Calculated properties

- TiSi2O6 (space group C2): PET-OMat-S (machine-learned potential) volume 15 Å³/atom
- rock-salt MnTe (space group Fm-3m): PBEsol (remark: not the ground state) volume 22 Å³/atom; vs experiment: volume = 26.73 Å³/atom (diffraction)
- GaInSb2 (space group P3m1): r2SCAN volume 32 Å³/atom
- SnTiSr2O6 (space group I4/m): r2SCAN volume 13 Å³/atom
- Cr2WMoN2 (space group P4mm): PBE volume 11 Å³/atom
- manganese (Mn) (space group Im-3m): PET-OMat-S (machine-learned potential) (remark: not the ground state) volume 11 Å³/atom; vs experiment: Mn (I-43m): volume = 12.20 Å³/atom (diffraction)
- pyrite-type platinum diantimonide (space group Pa-3): PBE volume 24 Å³/atom; vs experiment: volume = 22.28 Å³/atom (diffraction)
- SnGe (space group I-4m2): GFN1-xTB (tight binding) volume 29 Å³/atom
- Ni3CoSi8 (space group C2/m), uniaxial [010] strain of -1%: GFN1-xTB (tight binding) volume 15 Å³/atom
- Al8CuAg3 (space group C222), -0.8% (001) biaxial strain: r2SCAN volume 16 Å³/atom
- Ti3ScN (space group Pm-3m), at 1.5 GPa: PET-OMAD-S (machine-learned potential) volume 15 Å³/atom
- Zn2CdMgO4 (space group P3m1): PBE volume 13 Å³/atom
- hafnium silicate (HfSiO4) (space group P321): PBEsol volume 20 Å³/atom; vs experiment: HfSiO4 (I41/amd): volume = 10.73 Å³/atom (diffraction)
- InGaP2 (space group P3m1): PET-OMat-S (machine-learned potential) volume 24 Å³/atom
- Pb2InAg (space group P-6m2): MACE-MPA-0 (machine-learned potential) volume 29 Å³/atom
- silver sulphide (Ag2S) (space group Cmcm): r2SCAN volume 20 Å³/atom; vs experiment: Ag2S (P21/c): volume = 18.90 Å³/atom (diffraction)